Task: estimate the PBE+D3 result for a sheet of Ge2P2Te (two layers, parallel, P over Ge).
Answer: calculated E_g 0.00 eV

Task: estimate the GFN1-xTB (tight binding) result for ordered Zr₀.₅Ti₀.₅Se₂ [P3̄m1, #164] (superlattice, 2/2 stacking) (remark: doubtful: it relaxed to a cell whose proportions differ from the given one's by over 8%).
Answer: calculated E_g 0.00 eV

Q: What does PET-OMat-S+D3(BJ) (machine-learned potential) give for Mo2S2TeSe [R3m] (1 + 1 superlattice)?
A: The volume is 19.4 Å³ per atom.

Q: What does DFT-PBE give for HfTiTa2N4 [Pmm2] (2 + 2 superlattice)?
A: The volume is 10.7 Å³ per atom.

Experiment gives TiNiSn (F-43m) a density of 7.14 g/cm³ (AgAsMg type, powder, X-ray density) and a = 5.941 Å (AgAsMg type, powder).
Q: What does DFT-PBE give for half-Heusler TiNiSn [F4̄3m, #216]?
A: The density is 7.133 g/cm3, the average nearest-neighbour interatomic distance is 2.573 Å, the a is 5.942 Å and the Ni–neighbour distance averaged over the 8 closest atoms is 2.573 Å.

Q: What does DFT-PBEsol give for RuPd [R3̄m, #166] (superlattice, 1/1 stacking)?
A: The volume is 13.9 Å³ per atom.

Task: estimate the DFT-PBE result for ordered CoNiSi₀.₅Ge₁.₅ [P1, #1] (superlattice, 2/2 stacking).
Answer: Co–neighbour distance averaged over the 10 closest atoms 2.547 Å

Q: What does DFT-PBE give for SrPd₂AsP [I4mm, #107]?
A: The formation energy per atom is -0.79 eV/atom.

Task: estimate the DFT-PBE result for CsRbCa2Y2Te6 [Amm2] (1 + 1 superlattice).
Answer: directionally averaged hole effective mass (harmonic mean) 0.946 m_e

Task: estimate the DFT-PBE result for ordered ZnTe₀.₂₅Se₀.₂₅S₀.₅ [P4̄m2, #115] (superlattice, 1/1 stacking).
Answer: bulk elastic modulus 58 GPa

Q: What does SevenNet-l3i5 (machine-learned potential) give for ScYInGaN₄ [R3m, #160] (superlattice, 1/1 stacking)?
A: The formation energy per atom is -0.80 eV/atom.

Task: estimate the DFT (LDA) result for YScN₂ [R3̄m, #166].
Answer: average DOS within approximately ±0.4 eV of the Fermi level 0.046 states/eV per atom

Task: estimate the PBEsol+D3 result for an atomically thin sheet of InTe (bilayer, 0° twist, Te atop Te).
Answer: IP 5.20 eV

Q: What does DFT-PBE give for Ga₂ScAlAs₄ [Pc, #7] (superlattice, 2/2 stacking)?
A: The calculated E_g is 0.72 eV.

Q: What does DFT-PBEsol give for FeTeS [Pmn2₁, #31] (remark: doubtful)?
A: The formation energy per atom is -0.36 eV/atom.

Q: What does BLYP+D3 give for ordered Mg₀.₅Zn₀.₅Se [Pmc2₁, #26] (superlattice, 1/1 stacking)?
A: The directionally averaged hole effective mass (harmonic mean) is 0.411 m_e.

Q: What does DFT-PBE give for MgNb3 [Pm-3n] (remark: doubtful: the average over energy may be far from the value at the Fermi level itself, and can even change the other way)?
A: The average DOS within approximately ±0.4 eV of the Fermi level is 1.363 states/eV per atom.

Task: estimate the DFT-r2SCAN result for ordered Hf₀.₅Ti₀.₅NbN₂ [P2/m, #10].
Answer: volume 10.7 Å³ per atom

Q: What does RPBE+D3 give for an atomically thin sheet of SnTe₂ (bilayer, 180° twist, Te on top of Sn) (remark: doubtful)?
A: The average DOS within approximately ±0.2 eV of the Fermi level is 0.432 states/eV per atom.

Q: What does DFT-PBE give for ordered Cd₀.₂₅Mg₀.₂₅Zn₀.₅Se₀.₅S₀.₅ [Cmm2, #35] (superlattice, 1/1 stacking)?
A: The directionally averaged hole effective mass (harmonic mean) is 0.361 m_e.

When Au (Fm-3m) is measured, the volume is 16.88 Å³/atom (293 K, diffraction).
Task: estimate the DFT-PBE result for 4H-Au [P63/mmc].
Answer: volume 18.2 Å³ per atom

Task: estimate the SevenNet-l3i5 (machine-learned potential) result for Mn2Cu2Cd2AlIn [P4mm] (1 + 1 superlattice).
Answer: volume 16.0 Å³ per atom

Task: estimate the DFT (LDA) result for ordered ZnTe₀.₂₅S₀.₂₅Se₀.₅ [P3m1, #156] (superlattice, 1/1 stacking).
Answer: volume 21.9 Å³ per atom

Q: What does DFT-PBE give for ordered CdS₀.₇₅Se₀.₂₅ [Amm2, #38]?
A: The formation energy per atom is -0.63 eV/atom.